Simulation summary

Task: estimate the HSE result for alpha-V2O5 (Pmmn).
Answer: theoretical direct gap E_g,dir 3.697 eV
When V2O5 (Pmmn) is measured, the smallest direct gap is 2.3 eV (powder, diffuse reflectance).

Q: What does DD-r2SCANH give for orthorhombic BrCsF₂ (Pnnm) (+1.5% biaxial strain in the (010) plane, other dimensions held)?
A: The theoretical direct gap E_g,dir is 8.112 eV.

Q: What does PBEsol+D3(BJ) give for monoclinic BiS₄Sb₃Te₂ (Cm) (-1% uniaxial strain along [010])?
A: The theoretical direct gap E_g,dir is 0.632 eV.

Q: What does HSE give for AlB3N4 (Pm)?
A: The theoretical direct gap E_g,dir is 4.933 eV.

Q: What does HSE give for tetragonal AgLiMgTe₂ (I4̄m2)?
A: The theoretical direct gap E_g,dir is 1.762 eV and the reciprocal of the direction-averaged inverse hole effective mass is 0.488 m0.

Q: What does HSE give for Ge3Si11 (R3m) (+2.4% uniaxial strain along [1-100])?
A: The theoretical direct gap E_g,dir is 1.640 eV, the ΔE vs. the undeformed cell is 6.119 meV/atom and the stress along the uniaxial loading direction (positive for tension) is 3.952 GPa.

Task: estimate the WC result for monoclinic AuCaO₂ (C2/m).
Answer: theoretical direct gap E_g,dir 1.513 eV

Task: estimate the GGA-PBEsol result for monoclinic CuP₂ (P2₁/c).
Answer: theoretical direct gap E_g,dir 0.794 eV

Task: estimate the DD-r2SCANH result for monoclinic HOSeY (P2₁/m) (-3% biaxial strain in the (001) plane).
Answer: theoretical direct gap E_g,dir 4.238 eV

Task: estimate the HSE result for Ba2AuP (Fm-3m) (+1.5% biaxial strain in the (111) plane, other dimensions held).
Answer: theoretical direct gap E_g,dir 1.320 eV

Q: What does evGW0@PBEsol give for SrCd4Se2S3 (Immm)?
A: The theoretical direct gap E_g,dir is 1.243 eV.

Task: estimate the r²SCAN result for rhombohedral ordered AlP₀.₇₅Sb₀.₂₅ (R3m) (+2.4% uniaxial strain along [0001], other dimensions held).
Answer: theoretical direct gap E_g,dir 1.059 eV